DFT results

formula, space group, system, functional, remark, result, experiment
PbLa (001), "I4₁/amd, No. 141", 11.0 Å thick film, r2SCAN, -, density of electronic states g(E) within roughly 0.2 eV on either side of the Fermi level 0.782 states/eV per atom, -
Mg3Hf2, R-3m, "neutral Hf vacancy, 35-atom cell", r2SCAN, -, density of electronic states g(E) within roughly 0.4 eV on either side of the Fermi level 0.607 states/eV per atom, -
L12 Ru₃Nb, "Pm3̄m, No. 221", "Rh_Nb center, substituted fraction x = 1/8", HSE06, doubtful: it includes the strain energy of another functional's geometry, substitution energy 1.69 eV, -
RuGd₇I₁₂, "R3̄, No. 148", "Br_I center (site 2 of 2), doped with 8.33% bromine", r2SCAN, -, net spin magnetisation per cell 52 μB; largest local magnetic moment (spin contribution) 7.224 μB, -
Pd5Ag, P4/mmm, "neutral O interstitial, 54-atom cell, Pd-rich", GAM, doubtful: it includes the strain energy of another functional's geometry, formation energy E_f 1.98 eV, -
MgSiPAs (010), "Cc, No. 9", 16.5 Å thick film, HSE06, -, average nearest-neighbour interatomic distance 2.341 Å; film thickness measured between the outermost atomic centers 15.32 Å; shortest interatomic distance 2.219 Å, -
IrRu₂Hf₃ (110), "P4/mmm, No. 123", 9.2 Å thick film, PBEsol, -, γ_surf 2.14 J m-2, -
V2MoRu3, P4/mmm, -, r2SCAN, doubtful: it includes the strain energy of another functional's geometry, ΔHf -0.17 eV atom⁻¹, -
AgZrMg (110), "P4/nmm, No. 129", 11.6 Å thick film, MACE-MPA-0 (machine-learned potential), -, γ_surf 1.11 J m-2, -
Ga₅InPAs₅, "P2, No. 3", "Cd_Ga center (site 2 of 3), substituted fraction x = 1/10", PET-OMat-S (machine-learned potential), -, substitution energy 0.85 eV, -
InPt₂ScSr, "I4̄m2, No. 119", "Zr_Sc center, substituted fraction x = 1/5", HSE06, -, density of electronic states g(E) within roughly 0.4 eV on either side of the Fermi level 0.514 states/eV per atom, -
BiIn₃Te (010), "P2₁/m, No. 11", 7.1 Å thick film, r2SCAN, doubtful, WF 3.97 eV, -
ordered Ge₀.₉Si₀.₁, "I4̄, No. 82", "Ge_Si⁰ center, 40 atoms per supercell", r2SCAN, -, mean outward relaxation of the nearest neighbours around the defect 0.041 Å; maximum change in position of a host atom 0.041 Å, -
Al₃AgCo, "P3m1, No. 156", "Si_Al center (9-fold site), substituted fraction x = 1/27", PBEsol, -, lattice parameter along the a axis 4.126 Å; unit-cell parameter c 5.106 Å; average distance from the dopant site to its 9 nearest neighbors 2.565 Å; change in average atomic volume -0.394 %, -
TaFePb₂O₆ (100), "I4/m, No. 87", 5.6 Å thick film, HSE06, not the ground state, largest local magnetic moment (spin contribution) 3.979 μB, -
ScAcO₃, "Imma, No. 74", "Vac_O⁰ center (4-fold site), 30 atoms per supercell", HSE06, -, maximum change in position of a host atom 0.076 Å, -
LaSeO₃F (100), "P1̄, No. 2", 9.2 Å thick film, r2SCAN, -, E_vac − E_VBM 7.21 eV, -
Co2In3, P-3m1, "(0001) surface, 10.5 Å film", r2SCAN, -, average nearest-neighbour interatomic distance 2.652 Å; film thickness measured between the outermost atomic centers 9.064 Å; shortest interatomic distance 2.629 Å, -
MgSr₂BaSi₂O₈, "P3̄m1, No. 164", "In_Si center, substituted fraction x = 1/6", r²SCAN+D3(BJ), -, net spin magnetisation per cell 1 μB; largest local magnetic moment (spin contribution) 0.520 μB, -
ordered In₀.₇₅Ga₀.₂₅Sb, "P4̄m2, No. 115", "Sbᵢ⁰ center, 32-atom host supercell, chemical potentials taken from the elemental phases", mBEEF, doubtful: it includes the strain energy of another functional's geometry, formation energy E_f 2.61 eV, -
Au3Sb2, Pbam, "(010) surface, 12.6 Å film", MVS, -, WF 4.62 eV, -
Ga₄CaO₇, "C2/c, No. 15", "C_O center (site 1 of 4), substituted fraction x = 1/14", r²SCAN+D3(BJ)-ATM, -, net spin magnetisation per cell 2 μB; largest local magnetic moment (spin contribution) 1.086 μB, -
BiMg₁₅, "P6̄m2, No. 187", "Nᵢ⁰ center, 32 atoms per supercell", PBEsol, -, density of electronic states g(E) within roughly 0.4 eV on either side of the Fermi level 0.426 states/eV per atom, -
GaCu₂RhSc₄ (101̄0), "R3̄m, No. 166", 4.0 Å thick film, SG4, -, WF 3.14 eV, -
TaNb7AsP7, P2, "neutral Nb vacancy (site 5 of 5), 32-atom cell, from the pure elements", HSE06, doubtful: it includes the strain energy of another functional's geometry, formation energy E_f 5.36 eV, -
NbTaCl₆Br₂, "C2, No. 5", -, MACE-MPA-0+D3(BJ) (machine-learned potential), -, atomic volume 26.1 A^3/atom, -
Sc3IrGa5, P-62m, "(10-10) surface, 17.1 Å film", HSE06, -, WF 3.67 eV, -
In₂BaO₄, "P2₁/m, No. 11", -, TASK, -, computed energy band gap 3.89 eV, "In2BaO4 (monoclinic, P21/c): band gap = 2.8 eV (powder, diffuse reflectance)"
lautite (CuAsS), Pnma, "Cl substituting for S, 1 in 8", r2SCAN, -, substitution energy 0.35 eV, -
Ni₄Co₇Fe, "Cm, No. 8", "Cu_Ni center (next to 3 Co, 2 Fe and 7 Ni), substituted fraction x = 1/12", r2SCAN, -, substitution energy 0.38 eV, -
SnAl₂Ba₃O₉, "P3̄m1, No. 164", -, MACE-MPA-0 (machine-learned potential), -, ΔHf -2.53 eV atom⁻¹, -
Sc4InAl, -, "(11-20) film, about 7 Å thick, with Cd for the outermost Al", vdW-DF3-opt2, -, WF 4.02 eV, -